DFT results

When zincblende indium phosphide is calculated with PBE, the VRH Poisson's ratio is 0.276, the Vickers hardness (empirical model) is 4.730 GPa, the polycrystalline P-wave velocity is 4.702 km s⁻¹, the polycrystalline transverse sound velocity is 2.615 km s⁻¹ and the θ<sub>D</sub> from the mean sound velocity is 291.1 K. As measured, it has a Poisson's ratio of 0.292 (isotropic average of measured elastic constants), a Vickers hardness of 4.2 GPa, a longitudinal speed of sound of 5.13 km/s, a transverse speed of sound of 3.1 km/s (zincblende, 300 K) and a Debye temperature of 425 K. We ran PBEsol on Hf<sub>3</sub>TaC<sub>4</sub> (space group Pm-3m) and found that its VRH Poisson's ratio is 0.202, its polycrystalline P-wave velocity is 6.444 km s⁻¹, its polycrystalline transverse sound velocity is 3.939 km s⁻¹ and its θ<sub>D</sub> from the mean sound velocity is 568.3 K. When rock-salt RbCl (space group Fm-3m) is calculated with PBE+D3(BJ), the VRH Poisson's ratio is 0.287, the polycrystalline P-wave velocity is 3.128 km s⁻¹, the polycrystalline transverse sound velocity is 1.709 km s⁻¹ and the θ<sub>D</sub> from the mean sound velocity is 172.3 K. In experiments on RbCl (Fm-3m), the Poisson's ratio is 0.297 (rock salt, 295 K, Hill average from single-crystal stiffnesses, ultrasonic pulse), the longitudinal speed of sound is 3.07 km/s (298 K), the transverse speed of sound is 1.643 km/s (rock salt, 295 K, Hill average from single-crystal stiffnesses, ultrasonic pulse) and the Debye temperature is 162 K (from elastic constants). When GeZrO<sub>3</sub> (space group Pm-3m) (in the SnZrO<sub>3</sub> lattice) is calculated with RPBE, the VRH Poisson's ratio is 0.304, the polycrystalline P-wave velocity is 6.416 km s⁻¹, the polycrystalline transverse sound velocity is 3.403 km s⁻¹ and the θ<sub>D</sub> from the mean sound velocity is 461.0 K. When PtP<sub>2</sub> (platinum diphosphide) (space group Pa-3) (in the PtAs<sub>2</sub> lattice) is calculated with r2SCAN, the VRH Poisson's ratio is 0.091, the polycrystalline P-wave velocity is 5.135 km s⁻¹, the polycrystalline transverse sound velocity is 3.445 km s⁻¹ and the θ<sub>D</sub> from the mean sound velocity is 426.8 K. We ran PBEsol on Cs2AgScF6 (space group Fm-3m) (using the Cs2AgGaF6 cell parameters) and found that its VRH Poisson's ratio is 0.381, its polycrystalline P-wave velocity is 4.133 km s⁻¹, its polycrystalline transverse sound velocity is 1.813 km s⁻¹ and its θ<sub>D</sub> from the mean sound velocity is 238.1 K. We ran PBE on PbSiO<sub>3</sub> (lead metasilicate) (space group Pm-3m) and found that its VRH Poisson's ratio is 0.256, its polycrystalline P-wave velocity is 6.292 km s⁻¹, its polycrystalline transverse sound velocity is 3.601 km s⁻¹ and its θ<sub>D</sub> from the mean sound velocity is 543.6 K. When antiperovskite Sc<sub>3</sub>AlC (space group Pm-3m) is calculated with PBE, the VRH Poisson's ratio is 0.174, the polycrystalline P-wave velocity is 8.243 km s⁻¹, the polycrystalline transverse sound velocity is 5.181 km s⁻¹ and the θ<sub>D</sub> from the mean sound velocity is 644.6 K. We ran LDA on diamond-cubic Ge (space group Fd-3m) and found that its VRH Poisson's ratio is 0.198, its Vickers hardness (empirical model) is 8.312 GPa, its polycrystalline P-wave velocity is 5.146 km s⁻¹, its polycrystalline transverse sound velocity is 3.158 km s⁻¹ and its θ<sub>D</sub> from the mean sound velocity is 371.2 K. In the lab, Ge (Fd-3m) shows a Poisson's ratio of 0.278 (diamond cubic, 125 to 375 K), a Knoop hardness of 800 kgf/mm² (diamond, 298 K), a longitudinal speed of sound of 5400 m/s, or 5.4 km/s (low frequency), a transverse speed of sound of 3.1 km/s (293 K) and a Debye temperature of 374 K. We ran PBEsol on cubic Laves phase Au<sub>2</sub>Pb and found that its VRH Poisson's ratio is 0.399, its polycrystalline P-wave velocity is 2.939 km s⁻¹, its polycrystalline transverse sound velocity is 1.203 km s⁻¹ and its θ<sub>D</sub> from the mean sound velocity is 146.6 K. When Au2Pb (orthorhombic distorted Laves phase, Pbcn) is measured, the Debye temperature is 139.6 K (single crystal, calorimetric, specific heat). When ScNiP (space group F-43m) is calculated with PBEsol, the VRH Poisson's ratio is 0.270, the polycrystalline P-wave velocity is 6.977 km s⁻¹, the polycrystalline transverse sound velocity is 3.916 km s⁻¹ and the θ<sub>D</sub> from the mean sound velocity is 529.2 K. We ran PBE on LaIn3 (space group Pm-3m) and found that its VRH Poisson's ratio is 0.269, its polycrystalline P-wave velocity is 3.391 km s⁻¹, its polycrystalline transverse sound velocity is 1.907 km s⁻¹ and its θ<sub>D</sub> from the mean sound velocity is 209.2 K. Experimentally, it has a Debye temperature of 170 K (AuCu3 type, calorimetric, specific heat). When L12 ScPt<sub>3</sub> (space group Pm-3m) is calculated with AM05, the VRH Poisson's ratio is 0.290, the polycrystalline P-wave velocity is 4.693 km s⁻¹, the polycrystalline transverse sound velocity is 2.551 km s⁻¹ and the θ<sub>D</sub> from the mean sound velocity is 340.9 K. When HfOS (hafnium oxysulfide) (space group P2<sub>1</sub>3) is calculated with optB88-vdW, the VRH Poisson's ratio is 0.322, the polycrystalline P-wave velocity is 5.285 km s⁻¹, the polycrystalline transverse sound velocity is 2.711 km s⁻¹ and the θ<sub>D</sub> from the mean sound velocity is 363.4 K. When Pd3Ge (space group Pm-3m) is calculated with PBE, the VRH Poisson's ratio is 0.352, the polycrystalline P-wave velocity is 4.630 km s⁻¹, the polycrystalline transverse sound velocity is 2.210 km s⁻¹ and the θ<sub>D</sub> from the mean sound velocity is 298.8 K. When MgTe (magnesium telluride) (space group F-43m) is calculated with PBE+SOC, the VRH Poisson's ratio is 0.333, the polycrystalline P-wave velocity is 3.821 km s⁻¹, the polycrystalline transverse sound velocity is 1.914 km s⁻¹ and the θ<sub>D</sub> from the mean sound velocity is 195.3 K.